Calculated properties

According to r²SCAN, β-lithium sulphate (-2.25% [010] uniaxial strain, lateral dimensions fixed) has a mean electron mass of 0.63 electron masses.

At the r²SCAN level, a free-standing 2D crystal of SSeZr (remark: doubtful) shows a mean electron mass of 0.49 electron masses.

According to PBEsol, InGaAl2O6 in Cm (+1.5% biaxial strain in the (010) plane) has a mean electron mass of 0.29 electron masses.

According to PBEsol, cubic STO in No. 221 has a mean electron mass of 0.54 electron masses. Experiment gives it an electron mass of 1.5 mₑ (a cyclotron mass, at a low temperature, by quantum oscillations, on electron-doped single crystals).

According to PBE, Al2Ga2O8Sn in No. 12 (uniaxial strain ∥ [001]: +1%) has a mean electron mass of 0.31 electron masses.

According to revPBE, ordered Ge2.5Sn0.5N4 in No. 6 has a mean electron mass of 0.19 electron masses.

According to r²SCAN, AlGaIn2Sb4 in No. 115 has a mean electron mass of 0.03 electron masses.

At the PBE level, nickel stannate in No. 148 shows a mean electron mass of 0.24 electron masses.